Simulation summary

Calculations on La2AlTaO7 (Cmmm) with PBE yield a volume of 15 Å³ per atom.
With PBEsol, we obtain for Pb2SnHfO6 (P4mm, tetragonal) a volume of 14 Å³ per atom.
With LDA, we obtain for A15 Cr3Si a volume of 11 Å³ per atom. Measurements on Cr3Si (Pm-3n) find a volume of 11.81 Å³/atom (diffraction).
Calculations on ordered Sn0.25Ge0.5Si0.25O2 (Pmm2, orthorhombic) with r2SCAN yield a volume of 10 Å³ per atom.
With PBE, we obtain for Sc2VS4Cl2 (I4/mmm, tetragonal) a volume of 29 Å³ per atom.
Calculations on ordered Zr0.25Ti0.75N (C2/m, monoclinic) (uniaxial strain ε = -1.5% along [001]) with PET-MAD-S 1.6 (machine-learned potential) yield a volume of 10 Å³ per atom.
Calculations on CsGaS2-mC16 (+2.4% (001) biaxial strain) with PBE yield a volume of 34 Å³ per atom. When unstrained CsGaS2 (C2/c) is measured, the volume is 30.83 Å³/atom (diffraction).
Calculations on Sr2IrO4 (I4/mmm, tetragonal) with PBEsol yield a volume of 14 Å³ per atom. When Sr2IrO4 (I41/acd) is measured, the volume is 13.89 Å³/atom (diffraction).
Calculations on ordered Sn0.1Si0.4Ge0.5 (I-4, tetragonal) with LDA yield a volume of 22 Å³ per atom.
With r2SCAN, we obtain for CaCu2O2 (I4_1/amd, tetragonal) (uniaxial strain ε = -0.8% along [110]) a volume of 13 Å³ per atom.
Calculations on Li4SnO4 (P-1, triclinic) with PBEsol yield a volume of 10 Å³ per atom.
With PBE, we obtain for Mg5ZnO6 (C2/m, monoclinic) (+1% (001) biaxial strain) a volume of 10 Å³ per atom.